Simulation summary

When monoclinic AlNbO₄ is calculated with PET-OMAD-S (machine-learned potential), the Hill shear modulus is 76.78 GPa, the polycrystalline Young's modulus (Hill) is 201.5 GPa, the Voigt-Reuss-Hill Poisson ratio ν_VRH is 0.312, the polycrystalline longitudinal sound velocity is 8.064 km s⁻¹, the transverse elastic wave velocity in the polycrystal is 4.215 km s⁻¹ and the θ_D from the mean sound velocity is 617.0 K. We ran SevenNet-l3i5 (machine-learned potential) on LaPt₂TiZn [I4̄m2, No. 119] (+2.25% biaxial strain in the (100) plane) and found that its lowest zone-centre optic mode frequency (negative when imaginary) is 47.32 cm⁻¹. When K₂Li₂Te₄Zr [C222, No. 21] is calculated with r2SCAN meta-GGA, the calculated band gap is 1.8 eV. We ran r2SCAN meta-GGA on ordered Sr₀.₂Ca₀.₈S [C2/m, No. 12] and found that its harmonic mean of the directional hole effective masses is 0.533 m_e. When La₂PtTe [R3̄m, No. 166] is calculated with rev-vdW-DF2, the formation energy from the elements is -1.3 eV per atom. When L12 MnPt3 [Pm-3m] (+1.6% biaxial strain in the (110) plane, other dimensions held) is calculated with HLE17, the density of states within about 0.2 eV of the Fermi energy is 0.883 states/eV per atom, the ⟨v_F⟩ is 3.977 10⁵ m/s, the spin polarisation in the vicinity of the Fermi level is -14.12 % and the highest spin moment of any atom is 4.350 Bohr magnetons. As measured, unstrained MnPt3 (Cu3Au type, Pm-3m) has an ordered moment of 3.6 μB (for Mn, 77 K, atomically ordered). We ran mTASK on Ce₂O₂S [P3̄m1, No. 164] (on the lattice of Sm2O2S) and found that its magnetization M is 0.4 μ_B/atom. We ran DFT-LDA on Mn₃Si [Pm3̄n, No. 223] (on the lattice of Mo3Si) and found that its density of states within about 0.2 eV of the Fermi energy is 1.828 states/eV per atom, its spin polarisation in the vicinity of the Fermi level is 60.37 % and its highest spin moment of any atom is 1.489 Bohr magnetons. Measurements on unstrained Mn3Si (Fm-3m) find an ordered moment of 0.19 μB (single crystal, for Mn, single-crystal neutron diffraction).